VRuO$_{4}$ (P2$_{1}$/c, no. 14) by SevenNet-0 (machine-learned potential) → average volume per atom 9.7 Å³ per atom
cubic Laves phase CaPt$_{2}$, substitutional zinc on the platinum site (Zn$_{Pt}$), 1/16 substitution by r2SCAN → unit-cell edge length a 7.654 Å, doped-site bond distance d$_{avg}$, averaged over the 6 nearest neighbours 2.632 Å, change in average atomic volume -0.193 %
Ga$_{2}$AlInO$_{6}$ (R3, no. 146) by SevenNet-l3i5 (machine-learned potential) → G$_{H}$ 84.81 GPa, Young's modulus (Voigt–Reuss–Hill average) 221.1 GPa, Γ-point frequency of the computational cell's topmost phonon branch 653.0 1/cm, mixing enthalpy with respect to R-3 GaAlO$_{3}$ and R-3 GaInO$_{3}$ 30.44 meV/atom, Poisson's ratio (Hill) 0.304, aggregate compressional wave velocity V$_{P}$ 7.066 km/s
Mg$_{2}$ZnO$_{3}$ (Pmmm, no. 47), neutral magnesium vacancy (V$_{Mg}$) (site 1 of 3), 48 atoms per supercell by PBEsol → net μ$_{spin}$ per cell 0.019 μB, largest atomic spin magnetic moment 0.001 μB
BaMg$_{2}$Sb$_{2}$ (P-3m1, no. 164) by PBE → unit-cell edge length a 4.821 Å, cell length c 8.213 Å, ρ 4.315 g/cm3, mean nearest-neighbor separation 3.045 Å, shortest interatomic contact 2.919 Å [expt.: a = 4.77, c = 8.1 Å (diffraction), density = 4.47 g/cm³ (Al2CaSi2 type, X-ray density)]
Bi$_{4}$TeSe (P-3m1, no. 164) by PBEsol → ΔH$_{f}$ -0.12 eV/atom
AlB$_{2}$N$_{3}$, two-dimensional (2D) nanosheet by PBEsol (remark: doubtful: the cell and its end members may not have kept one structure) → mixing energy relative to isostructural BN and AlN sheets 121.7 meV/atom
MgCdZn$_{6}$O$_{8}$ (Cm, no. 8), substitutional nitrogen on the oxygen site (N$_{O}$) (site 2 of 6), 1/16 substitution by SevenNet-0 (machine-learned potential) → substitution energy E$_{sub}$ 4.26 eV
Ga$_{6}$P$_{5}$N (Cm, no. 8) by PBEsol → ΔH$_{f}$ -0.22 eV/atom
GaAlP$_{2}$ (P-4m2, no. 115), neutral phosphorus-on-aluminum antisite (P$_{Al}$), 32-atom cell, chemical potentials of the pure elements by MS2 (remark: doubtful: it includes the strain energy of another functional's geometry) → ΔE$_{f}$ 4.03 eV
CdHg$_{5}$Se$_{5}$S (Pm, no. 6) by PBE → ρ 7.148 g/cm3, mean nearest-neighbor separation 2.664 Å, unit-cell edge length a 7.597 Å, b-axis length 4.390 Å, cell length c 10.74 Å, β (conventional cell) 90.04 °
In$_{2}$SbBi(11-20) (R3m, no. 160), slab thickness = 4.8 Å by PW91 → calculated energy band gap 0.95 eV
2H-SiGe(11-20), 5.9 Å slab, dangling bonds saturated with H by HSE06@PBE → calculated lowest direct bandgap 3.235 eV
MoReS$_{2}$Se$_{2}$ (Cm, no. 8), two-dimensional (2D) nanosheet, 2L by r2SCAN (remark: doubtful) → electron work function 4.66 eV
Ag$_{6}$ZnIn (P4/mmm, no. 123), neutral indium vacancy (V$_{In}$), 32-atom cell, chemical potentials of the pure elements by PET-OMAD-S (machine-learned potential) → ΔE$_{f}$ 1.12 eV
NiAuAg6In4 (Cm) by revTPSS → density of electronic states g(E) within roughly 0.4 eV on either side of the Fermi level 0.356 states/eV per atom